How well do first-principles methods describe RbSmSe2 (R-3m)?

### Volume
| source | value | notes |
|---|---|---|
| experiment | 31.26 Å³/atom | 153 K, diffraction |
| PBE | 32.41 Å³/atom | calculated |
| r²SCAN+rVV10 | 31.31 Å³/atom | calculated |
| PBEsol | 31.18 Å³/atom | calculated |
| SevenNet-0 (machine-learned potential) | 32.65 Å³/atom | calculated |
| r2SCAN | 32.58 Å³/atom | calculated |

### Lattice constant a
| source | value | notes |
|---|---|---|
| experiment | 4.28 Å | 153 K, X-ray diffraction |
| PBEsol | 4.3 Å | calculated |

### Lattice constant c
| source | value | notes |
|---|---|---|
| experiment | 23.647 Å | 153 K, X-ray diffraction |
| PBEsol | 23.37 Å | calculated |